Computed values

Q: What does MACE-MPA-0 (machine-learned potential) give for NiPbS₂ (nickel lead sulfide) in P3̄m1 (remark: doubtful: it relaxed to a cell whose proportions differ from the given one's by over 8%; without LO-TO splitting)?
A: The highest Γ-point phonon frequency is 227 1/cm.

Q: What does PBEsol give for MgZn2Se3 in P3m1 (remark: without LO-TO splitting)?
A: The highest Γ-point phonon frequency is 333 1/cm.

Q: What does LDA give for Cs₄TiSe₄ (cesium titanium selenide) in P4̄3m (remark: without LO-TO splitting)?
A: The highest Γ-point phonon frequency is 340 1/cm.

Q: What does PBEsol give for ordered Hg₀.₅Zn₀.₅S₀.₅Se₀.₅ in R3m (-2.4% strain applied along the [0001] axis) (remark: without LO-TO splitting)?
A: The highest Γ-point phonon frequency is 275 1/cm.

Q: What does SevenNet-0 (machine-learned potential) give for Ga₂AsBi in P4̄m2 (-2.25% (110) biaxial strain, out-of-plane dimension fixed) (remark: without LO-TO splitting)?
A: The highest Γ-point phonon frequency is 202 1/cm.

Task: estimate the PBE result for PbGe₂Te₃ in P3̄m1 (remark: without LO-TO splitting).
Answer: highest Γ-point phonon frequency 150 1/cm

Q: What does EAM (force field) give for TiCo2Cu in P3m1 (remark: without LO-TO splitting)?
A: The highest Γ-point phonon frequency is 309 1/cm.

Q: What does non-SCC DFTB (tight binding) give for SiO₂ in P6₃22 (P = 6 GPa) (remark: without LO-TO splitting)?
A: The highest Γ-point phonon frequency is 1302 1/cm.
In experiments on SiO2 (rutile (stishovite), P42/mnm) at ambient pressure, the highest zone-centre phonon is 967 cm⁻¹ (Raman scattering).

Task: estimate the GFN1-xTB (tight binding) result for ordered Ge₀.₇Si₀.₃ in R3m (remark: without LO-TO splitting).
Answer: highest Γ-point phonon frequency 376 1/cm

Task: estimate the PBE result for w-InN (under biaxial strain of -0.75% in the (0001) plane) (remark: without LO-TO splitting).
Answer: highest Γ-point phonon frequency 547 1/cm
In the lab, InN (F-43m) shows a highest zone-centre phonon of 457 cm⁻¹ (film, Raman scattering).

Task: estimate the PBEsol result for ordered Sc₀.₅Ga₀.₅N in P3m1 (fixed ScInN₂ cell) (remark: without LO-TO splitting).
Answer: highest Γ-point phonon frequency 530 1/cm

Q: What does LDA give for TiAsCl in P3m1 (remark: without LO-TO splitting)?
A: The highest Γ-point phonon frequency is 326 1/cm.

Q: What does GFN1-xTB (tight binding) give for In₆P₂NAs₃ in P31m (remark: without LO-TO splitting)?
A: The highest Γ-point phonon frequency is 396 1/cm.

Task: estimate the PBEsol result for MgO in Fm-3m (at 20 GPa) (remark: without LO-TO splitting).
Answer: highest Γ-point phonon frequency 490 1/cm
In experiments on MgO (rocksalt, Fm-3m) at ambient pressure, the highest zone-centre phonon is 401 cm⁻¹ (powder, IR absorption).

Q: What does PET-MAD-S 1.6 (machine-learned potential) give for ordered Al₀.₇₅In₀.₂₅As in P4̄3m (fixed InGa₃As₄ cell) (remark: without LO-TO splitting)?
A: The highest Γ-point phonon frequency is 361 1/cm.

Q: What does PBEsol give for akimotoite (MgSiO₃) in R3̄ (remark: without LO-TO splitting)?
A: The highest Γ-point phonon frequency is 773 1/cm.
Measurements on MgSiO3 (R-3) find a highest zone-centre phonon of 802 cm⁻¹ (powder, 293 K, Raman spectroscopy).

Q: What does MACE-MPA-0 (machine-learned potential) give for HfPtS₂Se₂ in Imm2 (remark: without LO-TO splitting)?
A: The highest Γ-point phonon frequency is 327 1/cm.

Q: What does MACE-MPA-0 (machine-learned potential) give for YSc₄N₅ (yttrium scandium nitride) in C2/m (remark: without LO-TO splitting)?
A: The highest Γ-point phonon frequency is 613 1/cm.

Q: What does PBEsol give for VN (vanadium nitride) in P6₃/mmc (under biaxial strain of +1% in the (0001) plane) (remark: without LO-TO splitting)?
A: The highest Γ-point phonon frequency is 714 1/cm.

Q: What does PBEsol give for K₅AgSe₃ (potassium silver selenide) in P6̄2m (under biaxial strain of -1.5% in the (0001) plane) (remark: without LO-TO splitting)?
A: The highest Γ-point phonon frequency is 185 1/cm.

Q: What does LDA give for an atomically thin sheet of BSb (isotropic in-plane strain of +2%) (remark: without LO-TO splitting)?
A: The highest Γ-point phonon frequency is 676 1/cm.

Q: What does PET-OMat-S (machine-learned potential) give for HfZrTaN₃ (hafnium zirconium tantalum nitride) in P3m1 (remark: without LO-TO splitting)?
A: The highest Γ-point phonon frequency is 531 1/cm.

Q: What does MACE-MPA-0 (machine-learned potential) give for Co2TiAg in Pmm2 (remark: without LO-TO splitting)?
A: The highest Γ-point phonon frequency is 243 1/cm.

Q: What does PBE give for Si in Ia-3 (at 1.5 GPa) (remark: without LO-TO splitting)?
A: The highest Γ-point phonon frequency is 455 1/cm.
In the lab, Si (diamond, Fd-3m) at ambient pressure shows a highest zone-centre phonon of 15.56 THz, or 519 cm⁻¹ (Raman spectroscopy).

Q: What does MACE-MPA-0 (machine-learned potential) give for rock salt NaF in Fm3̄m (+2% uniaxial deformation along [110], cell otherwise fixed) (remark: without LO-TO splitting)?
A: The highest Γ-point phonon frequency is 205 1/cm.
Experiment gives unstrained NaF (Fm-3m) a highest zone-centre phonon of 250.5 cm⁻¹.

Q: What does PBE give for zinc-blende BP in F-43m (remark: without LO-TO splitting)?
A: The highest Γ-point phonon frequency is 799 1/cm.
As measured, it has a highest zone-centre phonon of 794 cm⁻¹ (zinc blende, 300 K, Raman scattering).

Q: What does r2SCAN give for L12 Fe3Pt in Pm-3m (+2% biaxial strain in the (001) plane) (remark: without LO-TO splitting)?
A: The highest Γ-point phonon frequency is 289 1/cm.

Task: estimate the LDA result for CaPd₅ intermetallic in P6/mmm (fixed SrPd₅ cell) (remark: without LO-TO splitting).
Answer: highest Γ-point phonon frequency 264 1/cm

Q: What does PBEsol give for an atomically thin sheet of PtTe₂ (platinum telluride) (remark: without LO-TO splitting)?
A: The highest Γ-point phonon frequency is 183 1/cm.

Task: estimate the SevenNet-0 (machine-learned potential) result for NiBi2SnO6 in R3 (remark: without LO-TO splitting).
Answer: highest Γ-point phonon frequency 583 1/cm

Task: estimate the MACE-MPA-0 (machine-learned potential) result for CoPtNi₂ intermetallic in P4mm (remark: without LO-TO splitting).
Answer: highest Γ-point phonon frequency 234 1/cm

Task: estimate the GFN1-xTB (tight binding) result for an atomically thin sheet of WSe₂ (tungsten selenide) (isotropic in-plane strain of -0.5%) (remark: without LO-TO splitting).
Answer: highest Γ-point phonon frequency 312 1/cm